ordered Sn0.25Si0.75O2 (space group No. 5) | PBEsol | mean atomic volume: 16 Å^3/atom
Zr3NbMo2N6 (space group No. 8), -0.5% biaxial strain in the (010) plane | PET-MAD-S 1.6 (machine-learned potential) | mean atomic volume: 11 Å^3/atom
defect chalcopyrite HgGa2Se4, -0.75% uniaxial strain along [001] | CHGNet 0.3.0+D3(BJ) (machine-learned potential) | mean atomic volume: 25 Å^3/atom
WTi3Si3Ge (space group Pm), +1.2% biaxial strain in the (001) plane | PET-OMat-S (machine-learned potential) | mean atomic volume: 15 Å^3/atom
PbSnSeTe (space group No. 123), +1% uniaxial strain along [110] | PET-OMat-S (machine-learned potential) | mean atomic volume: 32 Å^3/atom
InPGe (space group P63/mmc) | PBE (remark: doubtful: it relaxed to a cell whose proportions differ from the given one's by over 8%) | mean atomic volume: 23 Å^3/atom
HfZr3Si4 (space group Pm) | PBEsol | mean atomic volume: 17 Å^3/atom
YAuAs2 (space group No. 129) | SevenNet-0 (machine-learned potential) | mean atomic volume: 21 Å^3/atom
CrWN2 (space group No. 164), +1% uniaxial strain along [0001] | PBE (remark: doubtful) | mean atomic volume: 9 Å^3/atom
ordered Ga0.125Al0.875P (space group No. 6), -2% uniaxial strain along [010] | r²SCAN | mean atomic volume: 20 Å^3/atom
SnGe (space group R-3m), -1.5% biaxial strain in the (0001) plane | GFN1-xTB (tight binding) | mean atomic volume: 28 Å^3/atom
3C-SiC, +0.5% biaxial strain in the (001) plane | PET-OMat-S (machine-learned potential) | mean atomic volume: 11 Å^3/atom [lab value: unstrained SiC (F-43m): volume = 10.35 Å³/atom (diffraction)]
Ga2AlAs3 (space group No. 44) | PBE | mean atomic volume: 24 Å^3/atom
Fe7PbO12 (space group No. 12) | PBE+U | mean atomic volume: 11 Å^3/atom
GeSiO4 (space group C2) | PET-OMAD-S (machine-learned potential) | mean atomic volume: 16 Å^3/atom
ordered Zr0.5Ti0.5O2 (space group No. 13) | PBE | mean atomic volume: 13 Å^3/atom